{"formula": "Rb2CdCl4", "sg": "I4/mmm", "xc": "B3LYP", "computed Eg^dir [eV]": 5.227}
{"formula": "MgZn5Te6 (magnesium zinc telluride)", "sg": "P3m1", "case": "ε_biax = -1.6% in the (10-10) plane", "xc": "TPSSh", "computed Eg^dir [eV]": 2.122}
{"formula": "CdAlSbTe", "sg": "R3m", "case": "in the ZnAlSbTe lattice", "xc": "GW (G₀W₀@r2SCAN)", "computed Eg^dir [eV]": 2.559}
{"formula": "BeLi2Br4 (beryllium lithium bromide)", "sg": "I-42m", "xc": "M06-SX", "computed Eg^dir [eV]": 6.570}
{"formula": "BaAg2Cl8 (barium silver chloride)", "sg": "I422", "xc": "HSE06 hybrid DFT", "computed Eg^dir [eV]": 1.751}
{"formula": "BaIrRhO6 (barium iridium rhodium oxide)", "sg": "P312", "case": "-1% uniaxial strain parallel to [0001]", "xc": "HSE06 hybrid DFT", "remark": "doubtful", "computed Eg^dir [eV]": 0.708}
{"formula": "alumina (Al2O3)", "sg": "Pnnm", "measured": "Al2O3 (hR10, R-3c): band gap 8.7 eV (ceramic, >99% purity)", "xc": "DFT (PBEsol)", "computed Eg^dir [eV]": 3.390}
{"formula": "H3BOF4", "sg": "P-1", "xc": "HSE06+D3(BJ)", "computed Eg^dir [eV]": 10.16}
{"formula": "2H-barium nickelate", "case": "ε_biax = -0.75% in the (10-10) plane", "xc": "r2SCAN+rVV10", "computed Eg^dir [eV]": 1.663}
{"formula": "WMo3Te8", "sg": "Imm2", "case": "+3% biaxial strain in the (010) plane", "xc": "HSE06 hybrid DFT", "computed Eg^dir [eV]": 1.067}
{"formula": "Sr2In2Si2PN5", "sg": "P1", "xc": "HSE06 hybrid DFT", "computed Eg^dir [eV]": 2.599}
{"formula": "ordered Hg0.5Zn0.5Se0.5Te0.5", "sg": "R3m", "xc": "HSE06 hybrid DFT", "computed Eg^dir [eV]": 0.290}
{"formula": "Ba2PBr", "sg": "R-3m", "xc": "HSE06 hybrid DFT", "computed Eg^dir [eV]": 1.870}
{"formula": "MgTlO6Cl", "sg": "P312", "xc": "HSE06 hybrid DFT", "remark": "doubtful", "computed Eg^dir [eV]": 1.448}
{"formula": "ordered In0.25Al0.75Sb0.75As0.25", "sg": "R3m", "xc": "r2SCAN meta-GGA", "computed Eg^dir [eV]": 0.228}
{"formula": "PbBe7S5Se3", "sg": "P3m1", "xc": "r2SCAN0+SOC", "computed Eg^dir [eV]": 1.756}
{"formula": "ordered MgS0.5Te0.5", "sg": "R3m", "case": "[1-100]–[0001] shear strain: +3%", "xc": "HSE06 hybrid DFT", "computed Eg^dir [eV]": 2.317}
{"formula": "Li5PS", "sg": "P4/mmm", "case": "uniaxially strained by +1.6% along [001], zero transverse strain", "xc": "r2SCAN+D3(BJ)-ATM", "computed Eg^dir [eV]": 2.552}
{"formula": "wurtzite BeO", "sg": "P63mc", "case": "+5.4% shear strain between [0001] and [1-100]", "measured": "unstrained BeO (wurtzite, P63mc): band gap 10.6 eV", "xc": "HSE06 hybrid DFT", "computed Eg^dir [eV]": 9.361}
{"formula": "double antiperovskite Na6OSI2", "xc": "RS-DDH", "computed Eg^dir [eV]": 4.223}
{"formula": "ordered In0.25Al0.75P0.75Sb0.25", "sg": "Pmm2", "case": "+3% biaxial strain parallel to (001), zero out-of-plane strain", "xc": "HSE06 hybrid DFT", "computed Eg^dir [eV]": 1.562, "strain energy per atom [meV/atom]": 21.28, "average of the two in-plane principal stresses (tension taken as positive) [GPa]": 4.499}
{"formula": "CsLiMgS2 (cesium lithium magnesium sulfide)", "sg": "I-4m2", "xc": "TM", "computed Eg^dir [eV]": 3.469}
{"formula": "GaBi3Se3Te3", "sg": "Pm", "xc": "MS-B86bl", "computed Eg^dir [eV]": 0.598}
{"formula": "Ba2Ag5LaSe5S", "sg": "Cm", "case": "ε_biax = +1% in the (010) plane", "xc": "r2SCAN50", "computed Eg^dir [eV]": 4.545}
{"formula": "AuAlS2 (gold aluminum sulfide)", "sg": "C2/c", "case": "+1.5% biaxial strain parallel to (001), zero out-of-plane strain", "xc": "GW (G₀W₀@HSE06)", "computed Eg^dir [eV]": 2.183}
{"formula": "monoclinic Ba2BiTaO6", "measured": "Ba2BiTaO6 (R-3): band gap 3.2 eV (film, 40 nm, optical absorption)", "xc": "HSEsol", "computed Eg^dir [eV]": 3.535}
{"formula": "ordered InAl0.5Ga0.5S3", "sg": "P1", "case": "in the In2AlGaSe6 lattice", "xc": "HSE06 hybrid DFT", "computed Eg^dir [eV]": 2.719}
{"formula": "CZTS (Cu2ZnSnS4)", "sg": "I-4", "case": "+3% uniaxial strain parallel to [001]", "xc": "evGW0@r2SCAN", "computed Eg^dir [eV]": 1.000}
{"formula": "kesterite Ag2ZnSiS4", "case": "-0.8% uniaxial strain parallel to [110]", "measured": "unstrained Ag2ZnSiS4 (monoclinic, Pc): band gap 3.28 eV (direct)", "xc": "r2SCAN+D3(BJ)-ATM", "computed Eg^dir [eV]": 2.328}
{"formula": "In2SSe2", "sg": "Cm", "xc": "HSE06 hybrid DFT", "computed Eg^dir [eV]": 1.255}
{"formula": "phosphorus (P)", "sg": "Amm2", "case": "ε_biax = +2% in the (001) plane", "measured": "unstrained P (black phosphorus (orthorhombic layered), Cmce): band gap 0.29 eV (2 K, photoluminescence)", "xc": "revPBE0", "computed Eg^dir [eV]": 2.423}
{"formula": "Cd4Hg2S3TeSe2", "sg": "Cm", "case": "ε_biax = -2.4% in the (001) plane", "xc": "evGW0@r2SCAN", "computed Eg^dir [eV]": 0.677}